Calculated properties

Measurements on V2O5(H2O)3 (navajoite) find a density of 2.56 g/cm³.
Task: estimate the r2SCAN+rVV10 result for monoclinic V2O5·3H2O in #5.
Answer: mass density 2.20 g/cm3, ΔE vs. competing phases 49 meV per atom and cohesion energy 4.56 eV atom⁻¹

Measurements on MgTa2O6 (P42/mnm) find a bulk modulus of 205.8 GPa (powder, high-pressure synchrotron X-ray diffraction).
Task: estimate the r²SCAN result for trigonal MgTa2O6 (magnesium tantalate) in #150.
Answer: incompressibility 154 GPa

Q: What does r2SCAN+rVV10 give for tetragonal Ta8InTe in #129?
A: The V/N is 19.3 Å3/atom.

Q: What does r²SCAN give for tetragonal NaLiSr4Co16Al12Si4 in #99?
A: The largest site-resolved magnetic moment is 0.68 μB, the μ0M is 0.00 T and the absolute value of the spin polarization at EF is 1 %.

Q: What does HSE give for tetragonal Ca4SiTe2 in #122?
A: The calculated smallest direct gap is 1.79 eV and the calculated band gap with SOC is 1.56 eV.

As measured, K3Bi2(AsO4)3 (C2/c) has a volume of 15.38 Å³/atom (293 K, diffraction).
Task: estimate the r²SCAN result for monoclinic K3Bi2(AsO4)3 in #15.
Answer: V/N 15.4 Å3/atom

Task: estimate the r²SCAN result for tetragonal Ni4O3 in #123.
Answer: largest site-resolved magnetic moment 1.57 μB, μ0M 0.00 T, absolute value of the spin polarization at EF 0.00 % and energetic preference for ferromagnetism over the lowest-lying alternative ordering -127 meV per magnetic atom

Q: What does r²SCAN give for a (11-22)-oriented hexagonal Er2RhSi3 surface in #194?
A: The work function φ is 3.77 eV.